Crystal & Symmetry & System & experiment & Method & Result \\
\hline
In1.5Lu0.5Si2O7 & C2/m, no. 12 & disordered solid solution & - & HSE06 & calculated SOC-corrected band gap 4.95 eV; calculated bowing constant of the band gap 1.15 eV; SOC-corrected bandgap bowing parameter 1.39 eV \\
In0.896Ga0.104Se & P-6m2 & random alloy & - & HSE06 & calculated SOC-corrected band gap 1.19 eV; calculated bowing constant of the band gap 0.13 eV \\
CuGa0.5Al0.5S2 & I-42d, no. 122 & disordered solid solution & - & HSE06 & calculated SOC-corrected band gap 2.55 eV; calculated bowing constant of the band gap 0.39 eV \\
AgRh0.5Ga0.5O2 & R-3m, no. 166 & disordered solid solution & - & HSE06 & calculated SOC-corrected band gap 2.19 eV; calculated bowing constant of the band gap 1.40 eV \\
Cu2Te & C2/m, no. 12 & - & Cu2Te (phase not stated): optical gap = 1.08 eV & r²SCAN+rVV10 & calculated SOC-corrected band gap 0.00 eV \\
HgS0.886Te0.114 & F-43m, no. 216 & disordered solid solution & - & HSE06 & calculated SOC-corrected band gap 0.21 eV; calculated bowing constant of the band gap 0.60 eV; SOC-corrected bandgap bowing parameter 0.14 eV \\
In0.5Ga0.5Se & P-6m2 & random alloy & - & HSE06 & calculated SOC-corrected band gap 1.42 eV; calculated bowing constant of the band gap 0.21 eV \\
LaIn0.125Y0.875O3 & Pnma, no. 62 & disordered solid solution & - & HSE06 & calculated SOC-corrected band gap 5.95 eV; calculated E_g (direct) 6.07 eV; calculated bowing constant of the band gap 2.00 eV \\
ZnSnSbP & I-42d, no. 122 & disordered solid solution & - & HSE06 & calculated SOC-corrected band gap 0.59 eV; calculated bowing constant of the band gap 1.78 eV \\
Ca4Bi1.467P0.533O & I4/mmm & random alloy & - & HSE06 & calculated SOC-corrected band gap 1.14 eV; calculated E_g (direct) 1.82 eV; calculated bowing constant of the band gap 0.11 eV; SOC-corrected bandgap bowing parameter 0.38 eV \\
GeSe0.375S0.625 & Pnma, no. 62 & disordered solid solution & - & HSE06 & calculated SOC-corrected band gap 1.55 eV; calculated bowing constant of the band gap 0.03 eV \\
MoSe0.5S1.5 & P63/mmc & random alloy & MoSe0.5S1.5 (alloy, P63/mmc): optical gap = 1.79 eV (1 layer, photoluminescence) & HSE06 & calculated SOC-corrected band gap 1.46 eV; lowest direct bandgap E_g^dir at the computed k-points 2.09 eV; calculated bowing constant of the band gap 0.00 eV \\
Hf3BN2 & Immm, no. 71 & - & - & r2SCAN & calculated SOC-corrected band gap 0.00 eV \\
Ga0.5In0.5TaO4 & P2/c & random alloy & - & HSE06 & calculated SOC-corrected band gap 5.23 eV; calculated E_g (direct) 5.54 eV; calculated bowing constant of the band gap 0.17 eV \\
Mg0.629Cd0.371Te & F-43m, no. 216 & disordered solid solution & - & HSE06 & calculated SOC-corrected band gap 2.34 eV; calculated bowing constant of the band gap 0.34 eV \\
Cu2CdSi0.75Ge0.25S4 & Pmn21, no. 31 & disordered solid solution & - & HSE06 & calculated SOC-corrected band gap 2.12 eV; calculated bowing constant of the band gap 0.20 eV \\
FeCr2Te4 & C2/m, no. 12 & - & - & r2SCAN & calculated SOC-corrected band gap 0.00 eV \\
Pb0.489Mg0.511Se & Fm-3m & random alloy & - & HSE06 & calculated SOC-corrected band gap 1.44 eV \\
Sn0.111Ge0.889 & Fd-3m, no. 227 & disordered solid solution & - & HSE06 & calculated SOC-corrected band gap 0.29 eV; calculated bowing constant of the band gap 2.41 eV \\
Zr0.375Hf0.625O2 & Pbca, no. 61 & disordered solid solution & - & HSE06 & calculated SOC-corrected band gap 5.63 eV; calculated E_g (direct) 5.84 eV; calculated bowing constant of the band gap 0.45 eV \\
InP0.244Sb0.756 & F-43m & random alloy & - & HSE06 & calculated SOC-corrected band gap 0.24 eV; calculated bowing constant of the band gap 1.05 eV \\
As2S2.833O0.167 & P21/c, no. 14 & disordered solid solution & - & HSE06 & calculated SOC-corrected band gap 2.80 eV; calculated E_g (direct) 3.06 eV \\
Lu1.8Sc0.2Si2O7 & C2/m & random alloy & - & HSE06 & calculated SOC-corrected band gap 6.49 eV; calculated bowing constant of the band gap -0.04 eV; SOC-corrected bandgap bowing parameter 0.06 eV \\
SnS0.5Te0.5 & Pnma & random alloy & - & HSE06 & calculated SOC-corrected band gap 1.02 eV; calculated E_g (direct) 1.39 eV \\